Calculated properties

Compound, Symmetry, Theory, Remark, Heat of formation [eV per atom], measured
Ba1 Na2 S2, #139, HSE, -, -1.47, -
Cd1 O6 Se1 Zr1, #149, LAK, -, -1.82, -
Mo1 Ti2, #139, r²SCAN+rVV10, -, -0.04, -
ordered Sn0.125Si0.875C, #160, HSE, doubtful: it includes the strain energy of another functional's geometry, -0.09, -
ordered SnS0.4Te0.6, #8, TPSS, doubtful: it includes the strain energy of another functional's geometry, -0.36, -
Al1 As2 Ga2 N1, #8, HSE, doubtful: it includes the strain energy of another functional's geometry, -0.44, -
Mg1 O3 Sn1, #62, HSE, -, -2.06, -
Ta3GaC2, P63/mmc, GGA-PBEsol, -, -0.65, -
Ba2Bi2O2TeS2, C2/m, TPSS, doubtful: it includes the strain energy of another functional's geometry, -1.53, -
Sn4SSe7, P3m1, optB88-vdW, doubtful: it includes the strain energy of another functional's geometry, -0.29, -
Cu4 O4 S1 Sc4 Se3, #99, GGA-PBEsol, -, -1.90, -
Ba2 Ni1 Zn1, #160, PET-OMat-S (machine-learned potential), -, -0.12, -
Na1 S2 Sc1, #164, GGA-PBEsol, -, -1.76, -
Co1 Mn1 Rh1 Si1, #216, r²SCAN, -, -0.61, -
Ag2ZnIn, Cmmm, BEEF-vdW, -, 0.05, -
ordered In0.5Al0.5As0.5Sb0.5, #156, r²SCAN+SOC, doubtful: it includes the strain energy of another functional's geometry, -0.35, -
Li2 Pd1 Sb1, #216, SevenNet-0 (machine-learned potential), -, -0.66, -
Al1 C2 N2 Ti3, #156, SG4, -, -0.95, -
La6SnPbO4, Cmmm, r²SCAN, -, -2.40, -
Ni3Cu2Pt, C2/m, AM05, doubtful: it includes the strain energy of another functional's geometry, 0.01, -
Hf2 Mg3 Sc6 Ti1, #65, HSE, -, -0.02, -
Cl2 I1 Rb1, #166, PET-OMat-S (machine-learned potential), -, -1.26, "Cl2 I1 Rb1 (Pnma): formation enthalpy -491.3 kJ/mol (powder, reaction calorimetry with aqueous silver nitrate)"
N5 Ta3 V2, #187, r²SCAN, -, -1.29, -
Ba1 Bi1 Mg2 Sb1, #156, GGA-PBEsol, -, -0.71, -